crystal & space group & case & expt. & method & remark & highest-frequency Γ mode without LO–TO splitting [1/cm] \\
\hline
Cd3Pt4Zn & I4/mmm & - & - & PET-OMAD-S (machine-learned potential) & without LO-TO splitting & 193 \\
Ga$_2$In$_3$P$_3$As$_2$ & No. 160 & - & - & GGA-PBEsol & without LO-TO splitting & 354 \\
ZrPbK$_2$Te$_4$ & No. 10 & - & - & AM05 & without LO-TO splitting & 161 \\
Ge$_2$Sn$_3$ & No. 160 & (0001) plane strained biaxially by +4.5% & - & GFN1-xTB (tight binding) & without LO-TO splitting & 236 \\
2H-indium arsenide & - & +1% uniaxial strain parallel to [11-20] & InAs (P63mc): highest zone-centre phonon = 217.2 cm⁻¹ (nanostructure, 78 K, Raman scattering) & GGA-PBEsol & without LO-TO splitting & 212 \\
KRbTeSe & P3m1 & - & - & GGA-PBEsol & without LO-TO splitting & 204 \\
La3YSc4Sb4 & I4mm & +5.4% shear strain between [001] and [100] & - & PET-MAD-S 1.6 (machine-learned potential) & without LO-TO splitting & 237 \\
zinc telluride & No. 181 & - & ZnTe (zinc blende, F-43m): highest zone-centre phonon = 177 cm⁻¹ (single crystal, 300 K, off-resonance Raman) & HSE & without LO-TO splitting & 191 \\
Ag2Cu2InSn & I4mm & - & - & r²SCAN & without LO-TO splitting & 174 \\
Pd$_2$Ti & No. 139 & -1% uniaxial strain parallel to [001] & - & r²SCAN & without LO-TO splitting & 214 \\
BaMg2SbBi & P3m1 & - & - & PET-OMAD-S (machine-learned potential) & without LO-TO splitting & 225 \\
BeMg3SeTeS2 & Cm & -1.6% uniaxial strain along [010] & - & GGA-PBEsol & without LO-TO splitting & 499 \\
TaAl$_2$C$_3$ & No. 164 & - & - & HSE & without LO-TO splitting & 707 \\
D022 NbAl3 & I4/mmm & -2.4% biaxial strain in the (110) plane, other dimensions held & - & GGA-PBEsol & without LO-TO splitting & 403 \\
Sc5InN6 & Pmmm & - & - & PET-OMAD-S (machine-learned potential) & without LO-TO splitting & 636 \\
InCuLaSr & No. 216 & - & - & GGA-PBEsol & without LO-TO splitting & 129 \\